DFT results

We ran r2SCAN on Ca2HfSb4V [P2/m] (with the lattice vectors of Ca2HfZrSb4) and found that its magnetic moment is 0.22 μB/atom.
When tetranickel nitride [Pm-3m] (under biaxial strain of +1.2% in the (001) plane) is calculated with optB88-vdW+SOC, the magnetic moment is 0.26 μB/atom.
When Ag2CoSe4Sn [I-4] is calculated with PBEsol (remark: not the ground state), the magnetic moment is 0.35 μB/atom.
When Ba2MnO6Sn [Fm-3m] is calculated with WC (remark: not the ground state), the magnetic moment is 0.30 μB/atom.
We ran PBEsol+SOC on Co4PtSc5 [P4/mmm] and found that its magnetic moment is 0.13 μB/atom.
When Mn2CoAl [F-43m] is calculated with N12 (remark: doubtful), the magnetic moment is 0.50 μB/atom. When Mn2CoAl (F-43m) is measured, the saturation moment per atom is 0.4875 μB (polycrystal, 5 K, SQUID).
When Al3CoPd2 [P4/mmm] is calculated with LDA, the magnetic moment is 0.05 μB/atom.
When Cu4InMn [F-43m] (ε_[110] = +2%, uniaxial) is calculated with SCAN+rVV10, the magnetic moment is 0.70 μB/atom.
We ran LDA on S8TaV2W [Pmm2] and found that its magnetic moment is 0.04 μB/atom.
When Ni2PtPd [P4/mmm] is calculated with SOGGA, the magnetic moment is 0.52 μB/atom.
When N3TaTi2 [P63mc] (with the lattice vectors of TaW2N3) is calculated with r2SCAN, the magnetic moment is 0.18 μB/atom.
We ran PBEsol on MoO4Sn [I41md] (remark: not the ground state) and found that its magnetic moment is 0.31 μB/atom.
We ran HSE06 on L12 Fe3Ga (+2% equibiaxial strain in (001), other strain components zero) and found that its magnetic moment is 2.18 μB/atom.
When alpha-cobalt metal [P63/mmc] (+2% strain along the [1-100] axis, no transverse cell relaxation) is calculated with mBEEF, the magnetic moment is 1.73 μB/atom. In experiments on unstrained Co (P63/mmc), the saturation moment per atom is 1.72 μB (extrapolated to 0 K).
When MnTlAl2 [I4/mmm] is calculated with r2SCAN (remark: not the ground state), the magnetic moment is 0.84 μB/atom.
We ran HSE06 on Ca2Cl2MnO2 [I4/mmm] and found that its magnetic moment is 0.71 μB/atom.